DFT results

CdZn3S2Te2 [Cmm2]; DFT (PBE); theoretical band gap: 0.66 eV
Ta2NbGe6 [C222], (0 0 1) surface, 13.5 Å thin film; vdW-DF-cx; mean density of states in a window of roughly ±0.2 eV centred on EF: 0.643 states/eV per atom
TaPO5 [C2/m]; hybrid DFT (HSE06); theoretical band gap: 5.69 eV
Ag2Au [C2/c]; optB88-vdW; mean density of states in a window of roughly ±0.4 eV centred on EF: 0.261 states/eV per atom
Pb8TeSSe6 [P2/m]; MACE-MPA-0 (machine-learned potential); B0: 43 GPa
ZnSnSb2 [I-42d], Ge substituting for Sb, 1 in 16; DFT (PBEsol) (remark: doubtful); ΔE_sub: 0.39 eV
HfTiO4 [P2/c], (001) surface, 10.3 Å film; DFT (PBE); average nearest-neighbour interatomic distance: 1.947 Å; slab thickness d between the centres of the outermost atoms: 8.685 Å; shortest nearest-neighbor distance: 1.828 Å
BiSb3Se2Te4, two-dimensional (2D) nanosheet; DFT (PBE); electron affinity (EA): 4.33 eV
ordered Sn0.3Ge0.4Si0.3 [Cm], neutral Ge_Si (next to 1 Ge and 3 Si), 30-atom cell, μi = μi(pure element); PET-OMat-S (machine-learned potential); defect formation enthalpy ΔHf: -0.17 eV
rock-salt HfN [Fm-3m], W substituting for Hf, 25% W; DFT (PBE); mean density of states in a window of roughly ±0.4 eV centred on EF: 0.385 states/eV per atom
HfTiMo2C4 [C2/m]; DFT (PBE); shortest nearest-neighbor distance: 2.121 Å
stishovite (SiO2) [P42/mnm], (1 0 0) surface, 8.5 Å thin film; DFT (PBE); theoretical band gap: 4.56 eV [measured: bulk SiO2 (P42/mnm): optical gap = 8.75 eV (single crystal, 290 K, optical absorption threshold)]